| Compound | Space group | Case | lab value | Theory | Remark | Result |
|---|---|---|---|---|---|---|
| Ga2NAs | R3m | - | - | PBEsol | - | density of states N(E) averaged over approximately EF ± 0.2 eV 0.089 states/eV per atom |
| TaNb2AsO10 | Pm | - | - | r²SCAN | - | mean distance d_avg of the 5 nearest atoms from the As site 1.843 Å |
| gray Se | - | - | - | PBE+D3(BJ) | doubtful: it relaxed to a cell whose proportions differ from the given one's by over 8% | min. optical phonon freq. at Γ (imag. as negative) 125.6 cm⁻¹ |
| Sn2GeSi | P-4m2 | at 4.5 GPa | - | GFN1-xTB (tight binding) | - | min. optical phonon freq. at Γ (imag. as negative) -44.32 cm⁻¹ |
| MnFeCo3Ni3 | P4mm | - | - | r2SCAN+rVV10 | - | density of states N(E) averaged over approximately EF ± 0.2 eV 0.578 states/eV per atom; spin polarization ratio near the Fermi energy -49.72 %; largest atomic spin magnetic moment 3.579 μ_B |
| bct Sn | I4/mmm | - | - | PBEsol | - | elastic stiffness coefficient c44 24.03 GPa |
| MoZnCa2O6 | I4/m | - | - | PBEsol | without LO-TO splitting | highest-frequency Γ mode without LO–TO splitting 810 cm⁻¹ |
| Co3Ti3GeSi2 | P-62m | - | - | PW91 | doubtful: it includes the strain energy of another functional's geometry | formation energy -0.69 eV/atom |
| ZrW2N3 | Immm | - | - | PBEsol | - | volume 10.5 Å³ per atom |
| ScY2BN4 | Pmm2 | - | - | PET-OMat-S (machine-learned potential) | without LO-TO splitting | highest-frequency Γ mode without LO–TO splitting 991 cm⁻¹ |
| Cd | I4/mmm | - | Cd (P63/mmc): volume 21.59 Å³/atom (diffraction) | PBE | - | volume 23.3 Å³ per atom |
| In3AlSb3As | Pm | +2.4% uniaxial strain along [010] | - | PBE+D3(BJ) | - | volume 31.9 Å³ per atom |
| SrIn | Pm-3m | - | - | PBEsol | - | volume 32.1 Å³ per atom |
| Sr2GaMnO5F | Pmmm | +4.5% shear strain between [100] and [001] | - | PBEsol | not the ground state | largest atomic spin magnetic moment 2.329 μ_B; ΔE vs. the undeformed cell 8.285 meV/atom; shear stress 5.217 GPa |
| Al8Cu3Co | C2 | - | - | SevenNet-0 (machine-learned potential) | without LO-TO splitting | highest-frequency Γ mode without LO–TO splitting 288 cm⁻¹ |
| galena (PbS) | Fm-3m | - | volume 26.15 Å³/atom (diffraction) | LDA | - | volume 25.0 Å³ per atom |
| Nb2BiGe2Sb | P4mm | (100) biaxial strain, ε = -0.8% | - | PBEsol | - | unit-cell edge length c 8.216 Å; density 9.596 g cm⁻³; nearest-neighbor distance averaged over all atoms 2.748 Å; shortest Ge–X distance (X in the first shell) 2.640 Å; longest Ge–X distance (X = first-shell neighbor) 2.734 Å; perpendicular strain ε⊥ along the (100) normal 0.612 % |
| A15 OsMo3 | Pm-3n | (001) biaxial strain, ε = +2.4% | - | PBEsol | without LO-TO splitting | highest-frequency Γ mode without LO–TO splitting 276 cm⁻¹ |
| PtCoSi2 | Pmn21 | - | - | MACE-MPA-0 (machine-learned potential) | - | volume 13.5 Å³ per atom |
| ZnHgSe2 | R3m | using the HgZnS2 cell parameters | - | PBE | - | nearest-neighbor distance averaged over all atoms 2.442 Å; mean distance d_avg of the 4 nearest atoms from the Se site 2.485 Å |
| liberite (BeLi2SiO4) | - | +0.75% axial strain in the [010] direction | unstrained BeLi2SiO4 (Pc): volume 8.88 Å³/atom (diffraction) | optB88-vdW | - | volume 9.1 Å³ per atom |
| AlDyO3 | R-3c | - | AlDyO3 (orthorhombic perovskite, Pnma): ordered moment 9.2 μB (for Dy) | HSE06 | - | largest atomic spin magnetic moment 4.915 μ_B |
| Fe2AsI | - | sheet, -0.5% in-plane uniaxial strain perpendicular to the shortest lattice vector | - | PBE | - | density of states N(E) averaged over approximately EF ± 0.2 eV 0.597 states/eV per atom; spin polarization ratio near the Fermi energy -7.71 %; largest atomic spin magnetic moment 2.495 μ_B; ΔE vs. the undeformed cell 0.125 meV/atom; uniaxial stress (tension positive) -0.176 N/m |
| ZnGaInO4 | R3m | - | - | PET-OMat-S (machine-learned potential) | - | volume 12.2 Å³ per atom |